{"formula": "zinc telluride (ZnTe)", "sg": "P6_422, hexagonal", "xc": "GW (G0W0 from PBE)", "calculated band gap [eV]": 0.8, "measured": "ZnTe (F-43m): band gap 2.39 eV (2 K)"}
{"formula": "Sr2PdZnO4", "sg": "P4/mmm, tetragonal", "xc": "DFT (PBEsol)", "ΔE_f [eV per atom]": -1.7}
{"formula": "RbBe2BO3F2", "sg": "R32", "xc": "mBJ", "m_e* [mₑ]": 0.65}
{"formula": "LaCo2Ga", "sg": "Pnma, orthorhombic", "xc": "DFT (PBE)", "ΔE_f [eV per atom]": -0.2}
{"formula": "Sn2CGe", "sg": "P3m1, trigonal", "xc": "PET-OMat-S (machine-learned potential)", "modulus of rigidity (Hill average) [GPa]": 31.38, "Young's modulus (Voigt–Reuss–Hill average) [GPa]": 80.80, "C11 [GPa]": 97.38, "C12 [GPa]": 41.17, "C13 [GPa]": 41.17, "C33 [GPa]": 133.6}
{"formula": "yttrium orthotantalate (YTaO4)", "sg": "P-4m2, tetragonal", "case": "P = 4.5 GPa", "xc": "DFT (PBEsol)", "atomic volume [Å³/atom]": 11, "measured": "YTaO4 (P2/c) at ambient pressure: volume 12.22 Å³/atom (diffraction)"}
{"formula": "ordered Hf0.75Ti0.25Se2", "sg": "C2/m, monoclinic", "xc": "optB88-vdW", "atomic volume [Å³/atom]": 25}
{"formula": "beta-Ga2O3", "sg": "C2/m", "case": "+3% biaxial strain in the (001) plane, other dimensions held", "xc": "DFT (PBEsol)", "calculated band gap [eV]": 1.3, "measured": "unstrained Ga2O3 (monoclinic, C2/m): band gap 4.9 eV"}
{"formula": "ZrTaCN", "sg": "P4/mmm, tetragonal", "xc": "DFT (PBEsol)", "C13 [GPa]": 113.5, "C33 [GPa]": 621.3, "C44 [GPa]": 152.7, "Voigt-Reuss-Hill Poisson ratio ν_VRH": 0.236, "longitudinal sound speed in the polycrystalline material [km/s]": 7.182, "v_t (polycrystal) [km/s]": 4.223}
{"formula": "AgCuIn", "sg": "I4mm, tetragonal", "case": "+0.5% uniaxial strain parallel to [001]", "xc": "DFT (PBEsol)", "atomic volume [Å³/atom]": 16}
{"formula": "ZrSi5N8", "sg": "R-3m", "xc": "MACE-MPA-0 (machine-learned potential)", "lowest optical phonon frequency at Γ (imaginary shown as negative) [cm^-1]": 114.7}
{"formula": "RhNiAl2", "sg": "P4/mmm, tetragonal", "xc": "PW91", "atomic volume [Å³/atom]": 13}
{"formula": "AuCuIn2", "sg": "P-3m1, trigonal", "xc": "revPBE+D3(BJ)", "ΔE_f [eV per atom]": 0.0}
{"formula": "CaIn2P2", "sg": "P6_3/mmc, hexagonal", "case": "same cell size and shape as SrIn2P2", "xc": "RPBE", "remark": "without LO-TO splitting", "highest phonon wavenumber at q = 0 (without LO–TO splitting) [cm^-1]": 261}
{"formula": "InBN2", "sg": "P-4m2", "case": "+1.5% uniaxial strain along [110], other dimensions held", "xc": "DFT (PBE)", "lowest optical phonon frequency at Γ (imaginary shown as negative) [cm^-1]": 238.1}
{"formula": "Fe2Rh3In", "sg": "P-3m1, trigonal", "case": "(11-20) biaxial strain, ε = +1%", "xc": "DFT (PBEsol)", "electronic density of states near the Fermi level (within about 0.2 eV) [states/eV per atom]": 1.047, "electron spin polarization in an energy window around E_F [%]": -79.60, "largest atomic spin magnetic moment [μB]": 3.154, "strain energy E_s [meV/atom]": 2.528, "avg. in-plane stress (+ = tension) [GPa]": 2.850}
{"formula": "NaSn3", "sg": "Pm-3m", "xc": "AM05", "modulus of rigidity (Hill average) [GPa]": 11.90, "Young's modulus (Voigt–Reuss–Hill average) [GPa]": 32.44, "C11 [GPa]": 51.64, "C12 [GPa]": 33.14, "C44 [GPa]": 14.10, "Voigt-Reuss-Hill Poisson ratio ν_VRH": 0.362}
{"formula": "Ba3Sn2TiO9", "sg": "P4/mmm, tetragonal", "case": "+1.6% biaxial strain in (100), no Poisson relaxation", "xc": "DFT (PBEsol)", "strain energy E_s [meV/atom]": 7.355, "avg. in-plane stress (+ = tension) [GPa]": 5.600}
{"formula": "Ni2GaSn3", "sg": "Fd-3m, cubic", "xc": "DFT (PBE)", "total magnetic moment per atom [Bohr magnetons per atom]": 0.0}
{"formula": "hexagonal close-packed titanium", "case": "uniaxial [0001] strain of +2.25%, laterally clamped", "xc": "PET-OMAD-S (machine-learned potential)", "remark": "without LO-TO splitting", "highest phonon wavenumber at q = 0 (without LO–TO splitting) [cm^-1]": 197}
{"formula": "ZrTi6N7", "sg": "R-3m, rhombohedral", "case": "+0.75% uniaxial strain parallel to [1-100]", "xc": "DFT (PBE)", "electronic density of states near the Fermi level (within about 0.4 eV) [states/eV per atom]": 0.421, "strain energy E_s [meV/atom]": 0.658, "applied uniaxial stress (σ > 0 for tension) [GPa]": 2.965}
{"formula": "SbGa2AlN4", "sg": "P-42m, tetragonal", "xc": "DFT (PBEsol)", "ΔE_f [eV per atom]": -0.3}
{"formula": "Pb2PNbO6", "sg": "Pmm2, orthorhombic", "xc": "B3LYP", "remark": "doubtful: the step to a band edge, which was taken from another method's bands, may not hold here", "calculated E_g^dir [eV]": 2.080}
{"formula": "Cd5Se4Te", "sg": "I-4m2", "xc": "Stillinger-Weber (force field)", "C44 [GPa]": 32.52, "Voigt-Reuss-Hill Poisson ratio ν_VRH": 0.268, "longitudinal sound speed in the polycrystalline material [km/s]": 3.885, "v_t (polycrystal) [km/s]": 2.189, "θ_D^el [K]": 236.3}
{"formula": "RuCo", "sg": "P2/m, monoclinic", "xc": "AM05", "total magnetic moment per atom [Bohr magnetons per atom]": 0.1}
{"formula": "FePtPdNi", "sg": "Pmmm", "xc": "optB86b-vdW", "electronic density of states near the Fermi level (within about 0.2 eV) [states/eV per atom]": 0.912, "avg. Fermi velocity v_F [10⁵ m/s]": 2.878, "electron spin polarization in an energy window around E_F [%]": -59.60, "largest atomic spin magnetic moment [μB]": 3.118}
{"formula": "SnGeSTe", "sg": "R3m, rhombohedral", "xc": "LDA (VWN)", "calculated band gap [eV]": 0.3}
{"formula": "L12-ordered Fe3Pt", "xc": "DFT (PBEsol)", "remark": "doubtful", "avg. Fermi velocity v_F [10⁵ m/s]": 3.001}
{"formula": "ordered Sn0.375Si0.125Ge0.5", "sg": "R3, rhombohedral", "xc": "r2SCAN meta-GGA", "electronic density of states near the Fermi level (within about 0.2 eV) [states/eV per atom]": 0.286}
{"formula": "LiAgV2F8", "sg": "Cmcm, orthorhombic", "xc": "PBE+U", "calculated band gap on the k-point mesh, which may exceed the true gap (0 if below 0.1 eV) [eV]": 1.75}
{"formula": "Ba2BiNbO6", "sg": "Pmm2, orthorhombic", "xc": "DFT-LDA", "remark": "doubtful", "directionally averaged hole effective mass (harmonic mean) [mₑ]": 0.976}
{"formula": "ordered In0.5Ga0.5N", "sg": "P3m1, trigonal", "case": "P = 6 GPa", "xc": "GW (G0W0 from PBE)", "calculated E_g^dir [eV]": 0.964, "measured": "In0.5Ga0.5N (alloy, wurtzite, P63mc): band gap 1.75 eV (film, 295 K, optical absorption)"}